CaCr2O4 (Pmmn): theory against experiment

Volume. Calculations give 11.49 Å³/atom with r2SCAN+rVV10 and 11.7 Å³/atom with r2SCAN+U. In the lab it is 11.79 Å³/atom (diffraction).

Curie-Weiss temperature. Calculations give -304 K with r²SCAN. Experiment gives -564 K (from a Curie–Weiss fit, on a single crystal).